formula; space group; system; expt.; method; remark; result
MoSSe; -; sheet; -; DFT (PBEsol); doubtful; ionization energy 6.0 eV
orthorhombic Ba3Al2Si2; Immm; +3% biaxial strain in the (010) plane; unstrained Ba3Al2Si2 (Immm): volume 29.86 Å³/atom (diffraction); PBE+D3; -; V/N 32 A^3/atom
orthorhombic Sr2TiPbO6; Amm2; -; -; DFT (PBE); doubtful; directional harmonic mean hole mass ⟨1/m_h*⟩⁻¹ 1.462 m0
rhombohedral Ba2CdB6O12; R-3; -; -; HSE06@PBE; -; theoretical lowest direct bandgap 6.379 eV
orthorhombic NaAgH2O2; Pma2; +2.4% biaxial strain in the (010) plane, other dimensions held; -; DFT (PBEsol); -; "strain energy per atom 1.983 meV atom⁻¹; average in-plane normal stress (+ tensile, − compressive) 1.583 GPa"
Pb8Se7Te; C2/m; +1% biaxial strain in the (100) plane; -; HSEsol; -; theoretical lowest direct bandgap 0.647 eV
BN; -; sheet; -; DFT (PBE); without LO-TO splitting; maximum zone-center phonon frequency (no LO-TO splitting) 1339 cm-1
monoclinic ordered Mg0.25Cd0.5Zn0.25Te; Cm; -; -; DFT (PBE); -; theoretical bandgap energy 1.0 eV
hexagonal Ni3CuIn2; P-6m2; -; -; PET-OMat-S (machine-learned potential); -; ΔE_f 0.0 eV per atom
tetragonal LaMgGe; I41md; -; -; DFT (PBE); -; ΔE_f -0.5 eV per atom
monoclinic MnZnSb2O7; C2; -0.8% uniaxial strain along [010]; -; DFT-LDA; -; magnetic moment per atom 0.5 μ_B/atom
monoclinic ordered Ta0.25Nb0.75S2; P2/m; +1% biaxial strain in the (001) plane; -; PBE+D3(BJ); -; "longest S–neighbour distance in the first coordination sphere 2.478 Å; strain perpendicular to the (001) plane -0.387 %"
rocksalt TlCl; Fm-3m; -; TlCl (Pm-3m): volume 29.68 Å³/atom (diffraction); DFT (PBEsol); -; V/N 31 A^3/atom
trigonal ZrSSe; P3m1; -; -; r2SCAN meta-GGA; -; theoretical lowest direct bandgap 1.529 eV
Sb2S3; -; sheet; -; PBE+D3(BJ); -; theoretical lowest direct bandgap 1.014 eV
hexagonal RuAl3; P-6m2; -; -; MACE-MPA-0 (machine-learned potential); -; V/N 15 A^3/atom
GaSb; -; at 3 GPa; GaSb (sphalerite, F-43m) at ambient pressure: band gap 0.72 eV (at Γ); DFT (PBEsol); -; theoretical bandgap energy 0.4 eV
YbReMnSb2; P3m1; -; -; MS2; doubtful; V/N 22 A^3/atom
trigonal Ge2C; P3m1; at 4 GPa; -; DFT (PBEsol); -; density of states N(E) averaged over approximately E_F ± 0.4 eV 0.147 states/eV per atom
cubic ScPdSn; F-43m; -; -; MACE-MPA-0 (machine-learned potential); -; bulk modulus B_0 77 GPa
trigonal In2PI; P3m1; at 4.5 GPa; -; DFT-LDA; -; density of states N(E) averaged over approximately E_F ± 0.4 eV 0.244 states/eV per atom
VW4Si10; I4/mmm; -; -; DFT (PBE); -; V/N 13 A^3/atom
rhombohedral YGaN2; R-3m; on the lattice of ScGaN2; -; TPSS; -; directional harmonic mean hole mass ⟨1/m_h*⟩⁻¹ 0.694 m0
monoclinic YScTa2O8; P2; -; -; SevenNet-0 (machine-learned potential); -; V/N 13 A^3/atom
tetragonal SrPbTi2O6; I-42m; +1% biaxial strain in the (001) plane; -; BLYP; -; conduction-band effective mass 0.66 m0
cubic CaSnO3; -; at 2.5 GPa; -; GW (G0W0 from PBEsol); -; theoretical lowest direct bandgap 4.742 eV
rhombohedral VW2N3; R32; R32 order with 58% unlike pairs; -; RPBE; doubtful: it includes the strain energy of another functional's geometry; energy relative to the R32 ordering with 67% unlike pairs 7.922 meV atom⁻¹
orthorhombic ordered NiGe0.5Si0.5; Pmc21; -1% biaxial strain in the (100) plane; -; RPBE; -; density of states N(E) averaged over approximately E_F ± 0.2 eV 0.290 states/eV per atom
trigonal ordered Ga0.75Al0.25N; P3m1; +3% biaxial strain in the (0001) plane, other dimensions held; -; r2SCAN meta-GGA; -; lowest zone-center optical phonon frequency (negative if imaginary) 112.9 cm-1
hexagonal NbMoS2Se2; P-6m2; -; -; DFT (PBE); doubtful: it includes the strain energy of another functional's geometry; ΔE_f -0.8 eV per atom
monoclinic AgCuAl3; Cm; +1.6% uniaxial strain along [100]; -; DFT-LDA; -; V/N 15 A^3/atom
cubic VPtSi; F-43m; on the lattice of VNiSi; -; DFT (PBE); -; theoretical bandgap energy 0.0 eV